[r2SCAN meta-GGA] Nb2TiN3 [Immm], +2% uniaxial strain along [001]: cell volume per atom = 10.4 Å3/atom
[DFT (PBE)] AgBS2 [R3m]: cell volume per atom = 16.7 Å3/atom
[SevenNet-0 (machine-learned potential)] NiCo3C2 [Pm], -2.4% biaxial strain in the (001) plane: cell volume per atom = 9.2 Å3/atom
[DFT (PBEsol)] MoTaCN [Pmm2]: cell volume per atom = 10.5 Å3/atom
[DFT (PBEsol)] Mg3Sb2 (magnesium antimonide) [P-3m1], -2% biaxial strain in the (10-10) plane: cell volume per atom = 25.3 Å3/atom [experimental value: unstrained Mg3Sb2 (P-3m1): volume = 26.18 Å³/atom (diffraction)]
[MACE-MPA-0 (machine-learned potential)] WCrB2 [Amm2]: cell volume per atom = 9.3 Å3/atom
[PBE+D3(BJ)] NbLaS4 [Cm]: cell volume per atom = 22.5 Å3/atom
[rigid-ion Morse (force field)] GeZrO4 [Cmmm], -1% uniaxial strain along [010]: cell volume per atom = 11.0 Å3/atom [experimental value: unstrained GeZrO4 (I41/a): volume = 10.41 Å³/atom (diffraction)]
[PET-OMat-S+D3(BJ) (machine-learned potential)] PtNa2O6 [R-3], at 3 GPa: cell volume per atom = 11.0 Å3/atom
[DFT (PBEsol)] rutile niobium dioxide [P42/mnm]: cell volume per atom = 11.6 Å3/atom [experimental value: NbO2 (I41/a): volume = 11.69 Å³/atom (diffraction)]
[PET-MAD-S 1.6 (machine-learned potential)] FeNiB2 [Pmc21]: cell volume per atom = 7.8 Å3/atom
[MACE-MPA-0 (machine-learned potential)] Ge5Si [I-4m2]: cell volume per atom = 22.7 Å3/atom
[DFT (PBE)] SnRuSr2O6 [I4/m]: cell volume per atom = 13.2 Å3/atom
[DFT-LDA] ordered ZnS0.5Se0.5 [R3m]: cell volume per atom = 20.2 Å3/atom
[DFT (PBE)] Ba2TiPbO6 [P4/mmm]: cell volume per atom = 14.7 Å3/atom
[DFT (PBEsol)] SnGaAg [I4mm], -1% biaxial strain in the (001) plane: cell volume per atom = 19.8 Å3/atom